SnPb7 (Pmm2, orthorhombic)
functional: revTPSS
density of states within about 0.2 eV of the Fermi level: 0.285 states/eV per atom

HfZrNb3CN4 (Imm2, orthorhombic), -2% biaxial strain in the (001) plane
functional: PBE
longest distance from C to its first shell of neighbours: 2.265 Å
strain normal to the (001) plane: 2.213 %

hexagonal diamond (carbon)
functional: LDA
volume: 5.5 Å³/atom
observed: volume 5.56 Å³/atom (diffraction)

ScTaInC (P-3m1, trigonal), P3m1 order with 0% unlike pairs
functional: PBE
density of states within about 0.4 eV of the Fermi level: 0.422 states/eV per atom
energy relative to the P-6m2 order with 33% unlike pairs: 80.14 meV/atom

MgHg3ZnTe5 (Imm2, orthorhombic), +1.5% biaxial strain in the (100) plane
functional: PBE+D4
computed band gap: 0.00 eV

Mg6SSe5 (Cm)
functional: PET-OMAD-S (machine-learned potential)
remark: without LO-TO splitting
highest zone-center phonon: 336 cm-1

PbOSe (P2_13, cubic)
functional: SevenNet-l3i5 (machine-learned potential)
lowest optical phonon at the zone centre (negative if imaginary): 21.71 cm⁻¹

selenium (P3_121, trigonal)
functional: r2SCAN+D4
remark: doubtful: it relaxed to a cell whose proportions differ from the given one's by over 8%
energy relative to the C2/m structure: -199.8 meV/atom

vanadium monoboride (Fm-3m, cubic)
functional: r2SCAN
density of states at the Fermi level: 0.228 states/eV per atom
mean Fermi velocity: 4.267 10⁵ m/s

Sc2In2GaN5 (Cm, monoclinic), +1.5% shear strain between [100] and [010]
functional: r2SCAN
electron effective mass: 0.22 m_e

Rb2CuSbCl6 (P-3m1, trigonal)
functional: PET-OMat-S (machine-learned potential)
volume: 29.5 Å³/atom

InScNAs (P3m1, trigonal)
functional: LDA
remark: without LO-TO splitting
highest zone-center phonon: 480 cm-1

CaIn2Al2 (Imm2, orthorhombic)
functional: PBE+D3
computed band gap: 0.00 eV

Fe3Co2Mn (P-3m1, trigonal)
functional: optB86b-vdW
density of states within about 0.2 eV of the Fermi level: 1.042 states/eV per atom
spin polarisation near the Fermi level: 26.04 %
largest spin moment on one atom: 2.543 μB

HZO (Pmmn, orthorhombic), -3% biaxial strain in the (001) plane
functional: PBEsol
volume: 10.5 Å³/atom

WMo3N4 (C2/m, monoclinic), +2.4% biaxial strain in the (100) plane, other dimensions held
functional: PBEsol
density of states within about 0.2 eV of the Fermi level: 0.445 states/eV per atom
energy relative to the unstrained cell: 27.89 meV/atom
mean in-plane stress, positive in tension: 18.00 GPa

ScMnO3 (R-3c)
functional: PBE
density of states within about 0.2 eV of the Fermi level: 0.121 states/eV per atom
spin polarisation near the Fermi level: 96.17 %
largest spin moment on one atom: 3.272 μB
observed: ScMnO3 (hexagonal, P63cm): ordered moment 4 μB (for Mn, 4.2 K, approximate)

ZnGaAlO4 (Imma)
functional: PBEsol
formation energy: -2.27 eV/atom

Ba3Ti2ZrO9 (Cmmm, orthorhombic)
functional: rigid-ion Morse (force field)
volume: 13.5 Å³/atom

RuGe2 (Cmce, orthorhombic), +1% biaxial strain in the (001) plane
functional: BLYP
density of states within about 0.4 eV of the Fermi level: 0.695 states/eV per atom
energy relative to the unstrained cell: 1.471 meV/atom
mean in-plane stress, positive in tension: 1.175 GPa

SrMgFeH6 (F-43m, cubic)
functional: GW (G0W0 from PBE)
computed band gap: 2.45 eV

Au3AsSe3 (R3c, rhombohedral)
functional: r2SCAN
volume: 24.3 Å³/atom

Ag2CuSn (P3m1, trigonal)
functional: LDA
density of states within about 0.2 eV of the Fermi level: 0.354 states/eV per atom

Fe5CoPtNi (P4/mmm, tetragonal), +1.6% uniaxial strain along [010]
functional: PBE
magnetic moment: 1.93 μB/atom